| Compound | Symmetry | Case | expt. | Functional | Remark | Result |
|---|---|---|---|---|---|---|
| CaAg₂GeSi | I4mm | - | - | DFT (PBEsol) | - | ρ(300 K) 9.5 μΩ-cm |
| ScRhPdCd | F-43m | cell parameters taken from ScRhNiCd | - | DFT (r2SCAN) | without LO-TO splitting | top zone-centre optical mode 237 1/cm |
| ordered K₀.₂₅Rb₀.₇₅SrBi | I4mm | (001) plane strained biaxially by +3.6%, remaining dimensions unchanged | - | hybrid DFT (HSE06) | without LO-TO splitting | top zone-centre optical mode 134 1/cm |
| ordered SnS₁.₇₅Te₀.₂₅ | R3m | - | - | DFT (PBEsol) | - | formation energy per atom -0.38 eV/atom |
| K2CdSiS3Te | Cm | - | - | hybrid DFT (HSE06) | without LO-TO splitting | top zone-centre optical mode 529 1/cm |
| osmium(VIII) oxide (OsO₄) | I-42m | under an applied pressure of 8 GPa | OsO4 (C2) at ambient pressure: volume 16.43 Å³/atom (diffraction) | DFT (LDA) | - | atomic volume 11.6 Å^3/atom |
| titanium(IV) sulfide (TiS₂) | R3m | cell parameters taken from TiSe₂ | - | rVV10 | without LO-TO splitting | top zone-centre optical mode 339 1/cm |
| CdZnS2 | P3m1 | +1% biaxial strain in the (0001) plane | - | DFT (PBEsol) | - | strain energy 1.245 meV atom⁻¹; direction-averaged in-plane stress σip (positive for tension) 1.097 GPa |
| Ba₃SrTa₂O₉ | P-3m1 | (0001)-plane biaxial strain: +2% | - | DFT (r2SCAN) | - | strain energy 7.482 meV atom⁻¹; direction-averaged in-plane stress σip (positive for tension) 3.852 GPa |
| LiAu₂Sn | Fm-3m | - | - | vdW-DF-cx | - | calculated bandgap 0.00 eV |
| ordered InAs₀.₂₅Sb₀.₇₅ | I-42m | - | - | PET-OMat-S (machine-learned potential) | - | formation energy per atom -0.14 eV/atom |
| TaIr₅ | Cmmm | (001)-plane biaxial strain: +0.75% | - | r2SCAN+rVV10+SOC | - | DOS within ~0.2 eV of EF 0.565 states/eV per atom; strain energy 3.041 meV atom⁻¹; direction-averaged in-plane stress σip (positive for tension) 4.506 GPa |
| ScAl₅N₆ | P3m1 | (0001)-plane biaxial strain: -3% | - | r2SCANh | - | calculated bandgap 4.02 eV |
| ordered Sn₀.₂Si₀.₈C | Imm2 | - | - | GLLB-SC | - | calculated smallest valence-to-conduction band gap at the same k-point 1.986 eV |
| TiTa₂Cr | P4/mmm | - | - | SevenNet-l3i5 (machine-learned potential) | - | formation energy per atom 0.02 eV/atom |
| Ga₇P₂As₃Sb₂ | R3m | - | - | DFT (r2SCAN) | - | atomic volume 23.7 Å^3/atom |